Within r²SCAN, Fe3GaAl2 (space group Pmmm) is found to have a volume of 13 Å^3/atom.
Bi2O3 (space group P-3m1) was studied in r²SCAN, where its volume equals 15 Å^3/atom. Experiment gives Bi2O3 (P-421c) a volume of 16.88 Å³/atom (diffraction).